Lattice constant c, by material and method

Mo3S3Br (R-3): calculated: r²SCAN 10.45 Å | measured: 10.36 Å
SmRh2Ge2 (I4/mmm): calculated: GGA-PBEsol 10.46 Å | measured: 10.305 Å (CeAl2Ga2 type)
RuSn2 (I4/mcm): calculated: r²SCAN 5.771 Å; GGA-PBEsol 5.712 Å | measured: 5.693 Å (diffraction)
CeIr5 (P6/mmm): calculated: r²SCAN 4.337 Å | measured: 4.328 Å (diffraction)
Ca2CuFeO3Se (P4/nmm): calculated: GGA-PBEsol 15.16 Å | measured: 15.303 Å (powder XRD)
Nb3Se12I (P4/mnc): calculated: GGA-PBEsol 19.03 Å | measured: 19.13 Å (tetragonal)
NaDyS2 (R-3m): calculated: GGA-PBE 20.03 Å; GGA-PBEsol 19.72 Å | measured: 19.92 Å (α-NaFeO2 type, X-ray diffraction); 19.898 Å (powder, diffraction)
Ce2In (P63/mmc): calculated: GGA-PBEsol 6.557 Å | measured: 6.911 Å (powder)
defect stannite ZnIn2Se4 (I-42m): calculated: r²SCAN 11.44 Å; GGA-PBEsol 11.27 Å; GGA-PBE 11.54 Å | measured: 11.449 Å (defect zincblende, MgIn2Te4 type)
alpha-PbSnF4: calculated: r²SCAN+rVV10 10.31 Å; rev-vdW-DF2 10.19 Å | measured: 11.441 Å (tetragonal, 300 K, neutron diffraction); 11.415 Å (tetragonal)
RhSn4 (P3121): calculated: r²SCAN 8.653 Å | measured: 8.616 Å (single crystal, 300 K, X-ray diffraction); 8.614 Å (single crystal, single-crystal X-ray diffraction)
SmRu2Ge2 (I4/mmm): calculated: GGA-PBEsol 10.04 Å | measured: 9.933 Å (diffraction)
SrCuTeF (P4/nmm): calculated: r²SCAN 9.202 Å; GGA-PBEsol 9.053 Å | measured: 9.2 Å (diffraction cell quoted from ICSD entry 183708)
Ti2O3 (R-3c): calculated: DFT-LDA 13.78 Å | measured: 13.642 Å (corundum, 298 K)
NdRu2Si2 (I4/mmm): calculated: GGA-PBEsol 9.621 Å | measured: 9.754 Å (diffraction); 9.731 Å (diffraction); 9.7 Å (diffraction)
Nb3CrSe6 (P6322): calculated: GGA-PBEsol 12.49 Å | measured: 12.567 Å (powder X-ray diffraction)